Simulation summary

DFT-HSE06 predicts that Ga2As2Se3Te3 in P2/m has a calculated band gap of 0.0 eV.

B3PW91 gives MgHfN2 in P3m1 a calculated band gap of 3.9 eV.

PET-OMat-S (machine-learned potential) predicts that Ag₄In₃Sn₃ intermetallic in No. 13 (remark: without LO-TO splitting) has a highest optical phonon frequency at Γ of 136 cm^-1.

HSEsol predicts that MnP-type tungsten phosphide has a calculated band gap of 0.0 eV. When it is measured, the band gap is 0 eV (a metal, no gap).

DFT-PBEsol predicts that the sodium gallium telluride NaGaTe₂ in No. 115 (cell parameters taken from AgGaTe₂) has a reflectance at 589 nm of 24.85 %, an index of refraction n for 589 nm light of 2.914, an imaginary refractive index (589 nm) of 0.435, an index of refraction n for 193 nm light of 1.602 and an imaginary refractive index (193 nm) of 2.375.

DFT-PBEsol predicts that the potassium silver gold arsenide K₃Ag₂AuAs₂ in No. 12 has a calculated band gap of 0.8 eV.

DFT-PBEsol gives cesium auride in No. 221 (at 4 GPa) a double refraction (ne − no) of 0.000.

BEEF-vdW predicts that beta-oxygen in No. 166 has a maximum local spin moment of 0.821 μ_B.

LAK gives La2VAlO6 in P4/mmm a net magnetization of 0.2 μ_B/atom.

DFT-HSE06 gives ordered Rb₀.₅Na₀.₅PbSb in No. 156 a calculated band gap of 0.4 eV.

PET-OMAD-S (machine-learned potential) predicts that a sheet of WReSeS3 (+1% uniaxial strain along a shortest lattice vector) has a strain energy per atom of 0.751 meV/atom and a uniaxial stress (tension positive) of 0.895 N/m.

HISS predicts that Sc₂PdGa₂ intermetallic in No. 127 has an atomic volume of 18 Å3/atom.

DFT-PBEsol predicts that 6H-SiC in P63mc has an atomic volume of 10 Å3/atom. In the lab, SiC (P63mc) shows a volume of 10.36 Å³/atom (6-layer polytype, diffraction).

GW (G0W0@PBEsol) predicts that Sr₂OTe in No. 129 (at 6 GPa) has a calculated band gap of 2.9 eV.

SCAN predicts that MgCdSTe in R3m has a calculated band gap of 0.7 eV.

vdW-DF-C09 gives Ir₃CuAl₄ intermetallic in No. 139 (ordered I4/mmm structure with 42% unlike-atom pairs) a calculated band gap of 0.0 eV.